Calculated properties

A substitutional phosphorus impurity at the sulfur site (site 3 of 4) in HfSnS4 (P3m1) (1-in-16 replacement) was studied in MACE-MPA-0 (machine-learned potential) (remark: doubtful: it includes the strain energy of another functional's geometry), where its substitutional energy equals 2.25 eV. Within DFT-LDA, the (110) face of chalcopyrite cadmium germanium diarsenide (t_film = 6.3 Å) is found to have an electron affinity of 4.88 eV. Within DFT-LDA, LaCoSi (P4/nmm) is found to have a magnetic moment per atom of 0.09 μB per atom. Hf2ZrSSe5 (Cm) was studied in r2SCAN+rVV10 (remark: doubtful: it includes the strain energy of another functional's geometry), where its formation enthalpy equals -1.61 eV per atom. Within DFT (PBEsol), the (111) face of damiaoite (PtIn2) (t_film = 7.5 Å) is found to have a work function of 4.00 eV. Within PET-OMat-S (machine-learned potential), NiPdGe2 (Pmn21) (remark: without LO-TO splitting) is found to have a highest Γ-point phonon frequency of 254 cm-1. Sb substituting for Mo in Mo2CrN3 (P-6m2) (12.5% Sb) was studied in r2SCAN meta-GGA, where its DOS near E_F (about ±0.4 eV) equals 0.643 states/eV per atom. Within WC, PbSb2O6-type strontium metaantimonate (P-31m) is found to have a compression modulus of 98 GPa. The (11-20) face of PbCdTe2 (R-3m) (t_film = 6.6 Å) was studied in optB86b-vdW, where its electron affinity equals 4.64 eV. Within PBE+D3(BJ), a neutral arsenic vacancy in C2As2Te (P-3m1) (periodic cell with 35 atoms) is found to have a mean outward displacement of first-shell atoms from the defect site of 0.178 Å and a max. displacement of host atoms of 0.231 Å. NiFe (R-3m) was studied in DFT (PBE), where its magnetic moment per atom equals 1.63 μB per atom. As measured, Fe0.5Ni0.5 (alloy, Fm-3m) has a saturation moment per atom of 1.56 μB (single crystal, 300 K, disordered, volume magnetization). The (100) face of Hf4PtCd (C2/m) (t_film = 5.8 Å) was studied in r2SCAN meta-GGA, where its work function equals 3.89 eV. A substitutional iodine impurity at the selenium site in ordered Zr0.5Ti0.5S1.5Se0.5 (P3m1) (1-in-4 replacement) was studied in DFT-LDA (remark: doubtful: it includes the strain energy of another functional's geometry), where its substitutional energy equals -0.40 eV. A neutral aluminum vacancy in ordered AlP0.5As0.5 (P-4m2) (periodic cell with 32 atoms) was studied in DFT (PBEsol), where its mean outward displacement of first-shell atoms from the defect site equals -0.140 Å and its max. displacement of host atoms equals 0.265 Å. Within MACE-MPA-0 (machine-learned potential), the (100) face of TiNbGe2Si2 (C2) (t_film = 6.4 Å) is found to have a surface energy γ of 1.70 J m-2. Within DFT (PBE), ordered Sn0.25Si0.75C (R3m) is found to have a volume of 11.9 Å3/atom. InTaS2Se2 (P2_1/c) was studied in DFT (PBEsol), where its lattice constant a equals 6.306 Å, its lattice constant b equals 6.344 Å, its unit-cell edge length c equals 6.376 Å, its density equals 6.778 g/cc, its mean nearest-neighbour distance equals 2.484 Å and its β angle of the conventional unit cell equals 95.85 deg. Si2N2O (Cmc21) was studied in GLLB-SC, where its theoretical band-gap energy equals 7.88 eV. Within DFT (PBE), a substitutional gallium impurity at the tin site in dibarium stannate (I4/mmm) (1-in-5 replacement) is found to have a total spin moment m_s of the cell of 1 μ_B and a highest spin moment of any atom of 0.127 μ_B. Within r2SCAN meta-GGA, the (11-20) face of ordered Mg0.5Zn0.5O (P3m1) (t_film = 6.5 Å) (remark: doubtful: it includes the strain energy of another functional's geometry) is found to have a surface energy γ of 1.34 J m-2. Within DFT (PBE), Ca2Pt3O8 (R-3m) is found to have a volume of 13.7 Å3/atom. Experiment gives it a volume of 13.13 Å³/atom (diffraction). Within HSEsol, the (0001) face of α-quartz silicon dioxide (P3_221) (t_film = 9.2 Å) is found to have a theoretical smallest direct gap of 5.229 eV. When bulk SiO2 (P42/mnm) is measured, the optical gap is 8.75 eV (single crystal, 290 K, optical absorption threshold). Ta3Ga2 (P4/mbm) was studied in DFT (PBE), where its lattice constant a equals 6.904 Å and its unit-cell edge length c equals 3.515 Å. Within DFT (PBEsol), the (11-20) face of RuIr (R-3m) (t_film = 9.4 Å) is found to have a surface energy γ of 3.42 J m-2. Within HSE06@PBE, the (100) face of LiBaGaP2 (I-4m2) (t_film = 7.9 Å) is found to have a theoretical smallest direct gap of 1.071 eV. Within DFT (PBEsol), a neutral gold vacancy in delta-AuSn (P6_3/mmc) (supercell size: 32 atoms, chemical potential limit: Sn-rich) (remark: doubtful) is found to have an E_f of 0.20 eV. Within DFT (PBE), a (010)-oriented film of Ba3Al2Si2 (roughly 10 Å in thickness, outermost Ba sites occupied by La) is found to have a mean nearest-neighbour distance of 2.862 Å, a thickness between the outermost atoms of 7.873 Å and a minimum distance d_min from a substitution site to any atom in the rest of the slab of 3.195 Å. A neutral magnesium-on-calcium antisite in ordered CaMg0.5Cd0.5NI (Cmm2) (periodic cell with 32 atoms) was studied in HSE06@PBE, where its theoretical largest eigenvalue gap in the neighborhood of the Fermi level equals 1.667 eV and its theoretical HOMO-LUMO energy gap ΔE_HL equals 1.667 eV. Within r2SCAN meta-GGA, the (0001) face of t-tellurium (t_film = 7.9 Å) is found to have a surface energy γ of 0.55 J m-2. Within DFT (PBEsol), ordered Sr0.75Ca0.25Si2 (C222) is found to have a formation enthalpy of -0.42 eV per atom. The (001) surface of Co (Fd-3m) (6.0 Å film) was studied in EAM (force field), where its surface energy γ equals 2.79 J m-2. Experimentally, Co (Fm-3m) has a mean surface energy of 1.95 J/m² (solid-vapour, near melting point). Within DFT (PBEsol), rutile vanadium(IV) oxide (P4_2/mnm) is found to have a DOS near E_F (about ±0.2 eV) of 0.478 states/eV per atom, a spin polarisation in the vicinity of the Fermi level of 91.89 % and a highest spin moment of any atom of 0.814 μ_B.